Computed values

With LDA, we obtain for Al<sub>5</sub>P<sub>2</sub>As<sub>2</sub>Sb in Imm2 an average electron effective mass of 0.37 m0.
Calculations on Pb<sub>2</sub>ZrHfO<sub>6</sub> in P4/mmm with rSCAN (remark: doubtful: it includes the strain energy of another functional's geometry) yield an E<sub>form</sub> of -2.8 eV/atom.
With PBEsol, we obtain for In<sub>2</sub>PAs in P-4m2 (under biaxial strain of -1.2% in the (001) plane) a total energy per atom referenced to zero strain of 2.027 meV per atom and an average in-plane stress (tensile positive) of -1.020 GPa.
With PBE, we obtain for CrFeO<sub>3</sub> in R3c (under biaxial strain of +1% in the (0001) plane) a lattice constant a of 5.067 Å, a c-axis length of 13.48 Å, a density of 5.179 g/cc, a mean nearest-neighbour distance of 1.958 Å, a smallest first-neighbour distance of iron of 1.957 Å and a largest Fe–ligand distance in the first coordination shell of 2.161 Å. Experiment gives unstrained CrFeO3 (R-3c) a density of 5 g/cm³.
With HSE06, we obtain for a free-standing 2D crystal of GeSe a calculated E<sub>g</sub> (direct) of 1.542 eV.
Calculations on Ca<sub>4</sub>Te<sub>3</sub>Se in Pm-3m with MACE-MPA-0 (machine-learned potential) (remark: without LO-TO splitting) yield a top zone-centre optical mode of 166 cm^-1.
Calculations on theta-Al<sub>2</sub>O<sub>3</sub> with PBEsol yield a V/N of 9 Å3/atom. Measurements on it find a volume of 9.37 Å³/atom (diffraction).
Calculations on Ti<sub>2</sub>W<sub>2</sub>C<sub>3</sub>N in Fmm2 with MACE-MPA-0 (machine-learned potential) yield a G<sub>Hill</sub> of 132.3 GPa, a VRH Young's modulus of 350.2 GPa, a Poisson's ratio (Hill) of 0.324, a longitudinal sound velocity v<sub>l</sub> (polycrystalline) of 7.005 km/s, a polycrystalline transverse sound velocity of 3.577 km/s and a Debye temperature Θ<sub>D</sub> from the average sound velocity of 548.2 K.
Calculations on Mg<sub>2</sub>CdZnO<sub>4</sub> in P3m1 (under biaxial strain of +1.2% in the (11-20) plane) with r2SCAN yield a calculated E<sub>g</sub> (direct) of 1.119 eV.
Calculations on Pb<sub>2</sub>HfTiO<sub>6</sub> in P4mm with PBEsol yield a hole effective mass (harmonic mean over directions) of 0.511 m0 and a relative energy vs. the P4/mmm polymorph of -37.85 meV per atom.
With PET-OMAD-S (machine-learned potential), we obtain for Mg<sub>2</sub>GeSiN<sub>4</sub> in Pc (+2% [100] uniaxial strain) a V/N of 11 Å3/atom.
Calculations on KRbSn2O3 in R-3m (+1.6% biaxial strain in the (0001) plane) with PBE yield a calculated bandgap of 1.0 eV.